Calculated properties

Compound	Symmetry	System	expt.	Theory	Remark	Result
trigonal MoSTaTe₃	P3m1	-	-	LDA+SOC	-	DOS within ~0.2 eV of EF 0.552 states/eV per atom
α-N₄Si₃	-	-	a = 7.76, c = 5.64 Å (α, powder, X-ray and electron diffraction), density = 3.2 g/cm³ (α, ceramic, hot pressed)	GGA-PBEsol	-	cell parameter a 7.771 Å; length of lattice vector c 5.633 Å; crystal density 3.163 g/cm³; mean distance to the closest neighbouring atom 1.732 Å
rhombohedral Al₄C₅HfZr	R3m	-	-	GGA-PBE	doubtful: it includes the strain energy of another functional's geometry	ΔEf -0.4 eV/atom
cubic O₆SnSr₂Ti	Fm3̄m	uniaxial [110] strain of +1%	-	GGA-PBEsol	-	crystal density 5.748 g/cm³; mean distance to the closest neighbouring atom 2.126 Å; shortest O–neighbor distance in the first coordination shell 1.940 Å; maximum distance from O to its first-shell neighbors 2.040 Å; average strain perpendicular to the loading direction -0.255 %
orthorhombic MoNb	Cmmm	(001) biaxial strain, ε∥ = -3%, ε⊥ = 0	-	DFT-LDA	-	DOS within ~0.2 eV of EF 0.548 states/eV per atom; average Fermi velocity 8.714 10⁵ m/s; E(ε) − E(0) 54.61 meV atom⁻¹; average in-plane stress (tensile positive) -18.87 GPa
tetragonal Co₆MnPt	P4/mmm	(100) biaxial strain, ε∥ = +1.5%, ε⊥ = 0	-	GGA-PBE	-	magnetization M 1.5 Bohr magnetons per atom
SrAl2ZrO6	R32	-	-	r²SCAN	doubtful	directionally averaged hole effective mass (harmonic mean) 1.758 m0
monoclinic InSe	-	(001) plane strained biaxially by +3.6%	-	PBE+D3(BJ)	-	E(ε) − E(0) 14.08 meV atom⁻¹; average in-plane stress (tensile positive) 2.515 GPa
hexagonal SeZn	P6₄22	-	SeZn (F-43m): volume = 22.76 Å³/atom (diffraction)	PET-OMAD-S (machine-learned potential)	-	volume 20 Å^3/atom
Bi2Te3	-	sheet	-	DFT-LDA	-	electron affinity (EA) 4.6 eV
tetragonal CMoSi	I4mm	(001) biaxial strain, ε∥ = +3%, ε⊥ = 0	-	r²SCAN	-	mean distance to the closest neighbouring atom 2.044 Å; shortest Mo–neighbor distance in the first coordination shell 2.173 Å; maximum distance from Mo to its first-shell neighbors 2.173 Å
tetragonal S₂Sb₂Te	I4/mmm	under 1.5 GPa	-	r²SCAN	-	calculated band-gap energy 0.0 eV
hexagonal Cu₆IrRh	P6̄m2	(0001) biaxial strain, ε∥ = +2.4%, ε⊥ = 0	-	GGA-PBEsol	-	DOS within ~0.2 eV of EF 0.939 states/eV per atom; average in-plane stress (tensile positive) 9.673 GPa
rhombohedral ordered ZnSn₀.₅Ge₀.₅O₃	R3	-	-	SevenNet-0 (machine-learned potential)	-	ΔEf -1.6 eV/atom
Ba2NaOsO6	Fm-3m	-	saturation moment per atom = 0.02 μB (magnetization)	GGA-PBEsol	-	magnetization M 0.0 Bohr magnetons per atom
TiMoS2Te2	P-6m2	-1.5% biaxial strain in the (0001) plane	-	r2SCAN+rVV10	-	DOS within ~0.2 eV of EF 0.631 states/eV per atom; spin polarization near the Fermi level 33.70 %; largest on-site spin moment 0.202 μB
monoclinic OPb₆Te₅	C2/m	(001) plane strained biaxially by +2.4%	-	PET-OMat-S (machine-learned potential)	-	E(ε) − E(0) 4.107 meV atom⁻¹; average in-plane stress (tensile positive) 0.756 GPa
WMo2ReS8	Pmm2	+2% uniaxial strain along [100]	-	PBE+D3(BJ)	-	volume 17 Å^3/atom
hexagonal ordered W₀.₈Mo₀.₂N	P6̄m2	-	-	PET-OMAD-S (machine-learned potential)	-	minimum optical phonon frequency ω_min at the Γ point (imaginary modes negative) 50.41 cm-1
cubic Ca₃PbSe	Pm3̄m	under 1 GPa	-	PW91	doubtful: differences from other cells or methods may come from unequal k-meshes, smearings or other settings	bulk elastic modulus 38 GPa
β-GaN	-	uniaxial [111] strain of +3%	unstrained GaN (zinc blende, F-43m): electronic permittivity = 5.35 (single crystal, 300 K)	DFT-LDA	-	average electronic part of the relative permittivity 6.377
PtTe2	P-3m1	-	-	rev-vdW-DF2	-	DOS within ~0.2 eV of EF 0.436 states/eV per atom; average Fermi velocity 5.753 10⁵ m/s; Voigt–Reuss–Hill shear modulus 34.69 GPa; VRH-averaged elastic modulus E 87.56 GPa; elastic constant C11 150.9 GPa; elastic constant C12 50.66 GPa
monoclinic ordered Mg₀.₂₅Zn₀.₇₅O	Pm	[100]–[001] shear strain: +4.5%	-	PBE+D3	-	conduction-band effective mass 0.21 m0
orthorhombic ordered W₀.₅Mo₀.₅	Cmme	(010) plane strained biaxially by +1%	-	GGA-PBE	-	minimum optical phonon frequency ω_min at the Γ point (imaginary modes negative) 96.16 cm-1
cubic Co₅CuS₈	F4̄3m	-	-	rSCAN	-	DOS within ~0.4 eV of EF 0.512 states/eV per atom
trigonal ClNZn₂	P3m1	(0001) biaxial strain, ε∥ = +2%, ε⊥ = 0	-	PBE+D3(BJ)	-	mean distance to the closest neighbouring atom 2.070 Å; shortest N–neighbor distance in the first coordination shell 1.888 Å; maximum distance from N to its first-shell neighbors 2.043 Å
hexagonal ordered In₀.₅Ga₀.₅S₀.₅Se₀.₅	P6̄m2	-	-	PET-MAD-S 1.6+D3(BJ) (machine-learned potential)	-	elastic constant C44 10.43 GPa; Hill-averaged Poisson ratio 0.262
trigonal Al₃Ga₂InSb₆	P31m	uniaxial [0001] strain of -1.2%	-	GGA-PBE	-	volume 31 Å^3/atom
cubic Al₄Mn	Im3̄m	lattice parameters set to MnGa₄ values	-	GGA-PBE	-	mean distance to the closest neighbouring atom 2.427 Å; average distance from the Al site to its 2 nearest neighbors 2.427 Å
trigonal AlAsB₂P₂	P3m1	-	-	PBE+D3	without LO-TO splitting	highest optical phonon frequency at Γ 754 cm-1
LuPd3	Pm-3m	-	volume = 16.35 Å³/atom (diffraction)	GGA-PBEsol	-	volume 16 Å^3/atom
monoclinic N₆Ti₅Zr	C2/m	(001) plane strained biaxially by +2%	-	LAK	-	DOS within ~0.4 eV of EF 0.424 states/eV per atom